NaBiF2Br2 in P4mm; SevenNet-l3i5 (machine-learned potential) (remark: without LO-TO splitting); highest optical phonon frequency at Γ: 263 1/cm
Co5Pd in P-3m1; MACE-MPA-0 (machine-learned potential) (remark: without LO-TO splitting); highest optical phonon frequency at Γ: 245 1/cm
ordered In0.5Ga0.5S in P4/mmm; SevenNet-l3i5 (machine-learned potential) (remark: without LO-TO splitting); highest optical phonon frequency at Γ: 240 1/cm
Cs2TlNiF6 in Fm-3m; GGA-PBEsol (remark: without LO-TO splitting); highest optical phonon frequency at Γ: 436 1/cm
Pt2GeSi in P21/m; MACE-MPA-0 (machine-learned potential) (remark: without LO-TO splitting); highest optical phonon frequency at Γ: 352 1/cm
tetragonal lead titanium oxide; r²SCAN (remark: without LO-TO splitting); highest optical phonon frequency at Γ: 710 1/cm; vs experiment: highest zone-centre phonon 794 cm⁻¹ (tetragonal, single crystal, A1(LO3) mode, Raman)
ZrGe3O8 in P2/m; rigid-ion Morse (force field) (remark: without LO-TO splitting); highest optical phonon frequency at Γ: 969 1/cm
LaCu2InO4 in C2/m, -1% biaxial strain in the (001) plane; SevenNet-0 (machine-learned potential) (remark: without LO-TO splitting); highest optical phonon frequency at Γ: 660 1/cm
Ba2TiSnO6 in Fm-3m; rigid-ion Morse (force field) (remark: without LO-TO splitting); highest optical phonon frequency at Γ: 797 1/cm
B1 rubidium fluoride, -3% (110) biaxial strain; GGA-PBE (remark: without LO-TO splitting); highest optical phonon frequency at Γ: 171 1/cm; vs experiment: unstrained RbF (Fm-3m): highest zone-centre phonon 156 cm⁻¹ (far-infrared reflection)
Ni6MoSi6 in P6/mmm, +2.4% (0001) biaxial strain; GGA-PBE (remark: without LO-TO splitting); highest optical phonon frequency at Γ: 462 1/cm
WO3 in P4/nmm, -3% biaxial strain in the (110) plane; MACE-MPA-0 (machine-learned potential) (remark: doubtful: the result may have an error that comes from the set-up or the analysis; without LO-TO splitting); highest optical phonon frequency at Γ: 737 1/cm
ordered Mg0.75Zn0.25O in Pm-3m, -1% (001) biaxial strain; rigid-ion Morse (force field) (remark: without LO-TO splitting); highest optical phonon frequency at Γ: 670 1/cm
HfGeSi2O8 in C2; SevenNet-0 (machine-learned potential) (remark: without LO-TO splitting); highest optical phonon frequency at Γ: 1101 1/cm
ScAlO3 in C2/c; MACE-MPA-0 (machine-learned potential) (remark: without LO-TO splitting); highest optical phonon frequency at Γ: 733 1/cm
Ge5OSe4 in I4/mmm; SevenNet-l3i5 (machine-learned potential) (remark: without LO-TO splitting); highest optical phonon frequency at Γ: 365 1/cm
Ga2AlBAs4 in P3m1, [1-100] axis strained by -4.5%, remaining dimensions unchanged; GGA-PBEsol (remark: without LO-TO splitting); highest optical phonon frequency at Γ: 614 1/cm
CuO (copper(II) oxide) in P42/mmc, in the AgO lattice; GGA-PBEsol (remark: without LO-TO splitting); highest optical phonon frequency at Γ: 338 1/cm; vs experiment: unstrained CuO (monoclinic tenorite, C2/c): highest zone-centre phonon 633.5 cm⁻¹ (powder, in situ Raman)
CoRuGeSi in Pm; PET-OMat-S (machine-learned potential) (remark: without LO-TO splitting); highest optical phonon frequency at Γ: 429 1/cm
In3PSb2 in I-4m2; PET-MAD-S 1.6 (machine-learned potential) (remark: without LO-TO splitting); highest optical phonon frequency at Γ: 275 1/cm
Mg2ZnO3 in P-3m1, [0001] axis strained by +2%, remaining dimensions unchanged; rigid-ion Morse (force field) (remark: without LO-TO splitting); highest optical phonon frequency at Γ: 693 1/cm
PtPdGa2 in P4/mmm; GGA-PBE (remark: without LO-TO splitting); highest optical phonon frequency at Γ: 175 1/cm
ordered Ta0.5Nb0.5C in Pmma; GGA-PBEsol (remark: without LO-TO splitting); highest optical phonon frequency at Γ: 749 1/cm
2H-indium(III) arsenide, -4.5% (0001) biaxial strain; revPBE (remark: without LO-TO splitting); highest optical phonon frequency at Γ: 217 1/cm; vs experiment: InAs (P63mc): highest zone-centre phonon 217.2 cm⁻¹ (nanostructure, 78 K, Raman scattering)